Simulation summary

At the CHGNet 0.3.0 (machine-learned potential) level, a 2D sheet of ReMoS4 (biaxially strained in plane by -1.6%) (remark: without LO-TO splitting) shows a highest phonon wavenumber at q = 0 (without LO–TO splitting) of 407 cm-1. At the WC level, TaZrSi2 (space group Pmmm) shows a N(E) within ~0.2 eV of EF of 0.531 states/eV per atom and an average Fermi velocity of 5.663 10⁵ m/s. At the DFT-PBEsol level, a sheet of W2Mo2S7Se (remark: doubtful) shows a VBM depth below vacuum of 5.66 eV. At the DFT-PBE level, IrFe2Ta3C (space group Fd-3m) shows a largest local spin magnetic moment μ_spin of 0.000 μ_B. At the PET-MAD-S 1.6 (machine-learned potential) level, rhodium germanide (space group Pm-3m) shows a volume per atom of 14.1 A^3/atom. Measurements on RhGe (Pnma) find a volume of 15.01 Å³/atom (diffraction). At the DFT (r2SCAN) level, Ge6Sn2Se7Te (space group Pm) (biaxially strained by +1.5% in the (001) plane) shows a volume per atom of 25.7 A^3/atom. According to CHGNet 0.3.0 (machine-learned potential), Ge2STe (space group Pm) (shear strain of +3% between the [001] and [010] directions) (remark: without LO-TO splitting) has a highest phonon wavenumber at q = 0 (without LO–TO splitting) of 206 cm-1. At the CHGNet 0.3.0 (machine-learned potential) level, VTi2HfO8 (space group Pmmm) (uniaxial strain ε = -1% along [001]) shows an E_strained − E_unstrained of 1.157 meV per atom and a σ (uniaxial, tension positive) of -3.409 GPa. According to DFT (LDA), Ni8CoFe2Mn (space group P4/mmm) has a calculated bandgap energy of 0.00 eV. According to GFN1-xTB (tight binding), PdPtNi6Si8 (space group Pm) (remark: doubtful: it relaxed to a cell whose proportions differ from the given one's by over 8%) has a volume per atom of 14.5 A^3/atom. At the mBJ level, zinc tungstate (space group P2/c) shows a calculated bandgap energy of 3.88 eV. At the rev-vdW-DF2 level, ZnPb2O3 (space group P4mm) (in the unit cell of Sn2ZnO3) shows a calculated minimum direct band gap of 1.447 eV. At the GW (G₀W₀@PBE) level, zinc-blende cadmium(II) sulfide shows a calculated bandgap energy of 1.92 eV. In experiments on it, the band gap is 2.4 eV (sphalerite). According to DFT-PBEsol, IrMg3 (space group P63/mmc) has a volume per atom of 18.3 A^3/atom. Experiment gives it a volume of 18.43 Å³/atom (diffraction). At the DFT (r2SCAN) level, VWC2 (space group P-6m2) shows a DOS at the Fermi level of 0.511 states/eV per atom and an average Fermi velocity of 4.923 10⁵ m/s. According to DFT (r2SCAN), NiPd (space group R-3m) has a volume per atom of 13.2 A^3/atom. At the WC level, AlGaSb2 (space group P-4m2) shows an electron effective mass of 0.11 m0. According to DFT (r2SCAN), AuCu3Sn4 (space group Pmma) (+2% biaxial strain in the (001) plane) has a first-shell Au bond distance (max.) of 2.930 Å and a strain along the (001) plane normal of -1.875 %. At the DFT-PBE level, GeSiO4 (space group Cmmm) (uniaxial strain ε = +2% along [010]) shows an E_strained − E_unstrained of 4.447 meV per atom and a σ (uniaxial, tension positive) of 7.805 GPa. At the DFT-PBEsol level, a 2D sheet of In2PBr (biaxially strained in plane by +2.4%) shows an E_strained − E_unstrained of 7.710 meV per atom and an average in-plane stress (tensile positive) of 1.903 N/m. At the DFT-PBE level, YNbO4 (space group I-4m2) shows an orientationally averaged effective hole mass (harmonic average) of 2.946 m0. At the PET-OMat-S (machine-learned potential) level, Nb5TaAs3P3 (space group Cm) shows a volume per atom of 17.0 A^3/atom. According to DFT-PBE, SiO2 (space group C2) (-1% biaxial strain in the (001) plane) has an E_strained − E_unstrained of 1.528 meV per atom and a ⟨σ∥⟩ (tension positive) of -1.179 GPa. At the vdW-DF level, zirconium oxysulfide (space group P3m1) shows an electron effective mass of 1.41 m0.